Computed values

When CsAuSe2 (space group P4/mbm) (at 0.5 GPa) is calculated with HSE06, the electron effective mass is 0.52 m_e.

We ran r²SCAN+rVV10 on Ba2CoO2Cl2 (space group I4/mmm) (lattice fixed to that of Sr2CoO2Cl2) and found that its average DOS within approximately ±0.2 eV of the Fermi level is 0.087 states/eV per atom, its spin polarization near the Fermi level is -32.37 % and its largest atomic spin magnetic moment is 2.459 Bohr magnetons.

We ran rev-vdW-DF2 on ZrSe3 (space group Cmcm) (at 4.5 GPa) and found that its average volume per atom is 22 A^3/atom. Experimentally, ZrSe3 (P21/m) at ambient pressure has a volume of 23.74 Å³/atom (diffraction).

We ran vdW-DF3-opt2 on Hf5Ga4 (space group P6_3/mcm) (lattice fixed to that of Hf5Al4) and found that its average DOS within approximately ±0.4 eV of the Fermi level is 0.888 states/eV per atom.

When PbMn2F6 (space group P-31m) is calculated with HSE06, the E_f is -2.8 eV per atom.

When Pd3NiCu2 (space group P4/mmm) is calculated with PBEsol, the calculated band gap Eg is 0.0 eV.

When GaIn4AsSb4 (space group R3m) is calculated with r2SCAN, the crystal density is 5.527 g/cc, the average nearest-neighbor distance ⟨dNN⟩ is 2.744 Å, the unit cell dimension a is 4.525 Å, the lattice parameter c is 55.45 Å and the average nearest-neighbor distance at the 4-coordinate In site is 2.797 Å.

We ran B3LYP on NaScO2 (space group R-3m) and found that its average volume per atom is 14 A^3/atom. Measurements on it find a volume of 11.77 Å³/atom (diffraction).